Relaxed structures from a DFT study of interstitial Ta in As2Te3 (C2/m)

They can include metastable forms and reference structures, such as a clean host or a free molecule. Learned potentials proposed many of the starting structures, and made any amorphous part.

A periodic cell (20 As and 30 Te atoms), relaxed in DD-RSH-CAM:
50
Lattice="-0.8559 0 9.9521 7.3066 -10.0542 0.0239 7.3066 10.0542 0.0239" pbc="T T T"
Te 5.383 -1.976 0.296
Te 5.368 2.032 0.284
Te 5.362 6.038 0.323
Te 5.415 -6.013 0.354
Te 12.721 0.014 0.388
As 10.127 -3.964 1.389
As 2.863 -2.027 1.369
As 2.885 2.031 1.422
As 10.204 4.023 1.427
As 10.211 0.036 1.458
Te 7.534 -4.006 2.798
Te 7.532 0.036 2.752
Te 7.551 4.044 2.773
Te 7.574 8.063 2.833
Te 7.585 -8.042 2.853
Te 3.734 -4.028 3.361
Te 10.995 -1.968 3.398
Te 3.782 0.015 3.356
Te 11.013 2.026 3.397
Te 3.752 4.059 3.369
As 8.531 -1.986 4.243
As 8.545 2.035 4.247
As 8.604 -6.021 4.302
As 1.353 0.005 4.298
As 8.592 6.05 4.274
As 5.011 2.041 5.603
As 5.138 -1.99 5.683
As 5.162 6.067 5.71
As 5.279 -6.012 5.775
As 12.589 0.015 5.805
Te 10.017 -3.959 6.614
Te 2.689 -2.022 6.585
Te 10.12 0.038 6.628
Te 2.587 2.046 6.583
Te 10.125 4.018 6.624
Te 6.134 0.055 7.097
Te 6.136 4.012 7.124
Te 6.238 -3.958 7.218
Te 6.241 8.033 7.242
Te 6.275 -8.03 7.28
As 3.546 0.024 8.534
As 3.618 -4.027 8.58
As 10.897 -1.979 8.604
As 10.897 2.017 8.59
As 3.537 4.069 8.555
Te 8.371 -1.957 9.644
Te 8.388 2.028 9.635
Te 8.34 -6.008 9.688
Te 1.048 0.01 9.665
Te 8.392 6.027 9.651
